Computed values

| Formula | Symmetry | System | experiment | Functional | Remark | Largest on-site spin moment [Bohr magnetons] |
|---|---|---|---|---|---|---|
| cubic Co2FeSi (cobalt iron silicide) | #225 | - | ordered moment = 2.6 μB (L2_1 full Heusler, for Fe, 300 K, XMCD at L2) | r2SCAN | - | 3.086 |
| TiSSe | - | V_S^0 defect in a sheet, 36-atom cell | - | r2SCAN | - | 0.178 |
| monoclinic Mn2CrO4 (manganese chromium oxide) | #15 | - | - | r2SCAN | - | 4.369 |
| KCrS2 | R-3m | - | ordered moment = 3.04 μB (powder, for Cr, neutron diffraction) | vdW-DF-cx | - | 3.105 |
| orthorhombic ordered GaP0.75As0.25 | #38 | V_Ga^0 defect (next to 4 P), 32-atom cell | - | PBE | - | 0.095 |
| Cu3Co3S4Se2 | P3m1 | Cl substituting for Se (3-fold site), 16.7% Cl | - | HSE06 | - | 2.340 |
| hcp Gd | - | (0001) slab, 8.5 Å film | - | PBEsol | - | 7.059 |
| ReAg2Cl6 | R-3 | - | - | LDA | - | 2.025 |
| CoCl2 (cobalt chloride) | - | ultrathin sheet | - | LDA (VWN) | - | 2.449 |
| monoclinic CoV2O6 (cobalt vanadium oxide) | #12 | - | ordered moment = 4.77 μB (for Co, 4 K, neutron powder diffraction) | PBE+rVV10L+U | - | 2.729 |
| orthorhombic MnVO4 (manganese vanadium oxide) | #65 | - | - | HSE06 | - | 2.730 |
| orthorhombic TiVO4 (titanium vanadium oxide) | #65 | (100) slab, 6.4 Å film | - | r2SCAN | - | 1.024 |
| orthorhombic MgCu2O3 (magnesium copper oxide) | #59 | (100) slab, 8.1 Å film | - | PW91 | - | 0.007 |
| Al2InGaO6 | R3 | Mo substituting for Al (site 2 of 2), 1 in 8 | - | r2SCAN | doubtful | 1.654 |
| monoclinic KLiMnO2 (potassium lithium manganese oxide) | #12 | - | - | LDA | - | 3.656 |
| CsCrS2 | R-3m | (11-20) surface, 3.7 Å film | - | PBEsol | - | 2.547 |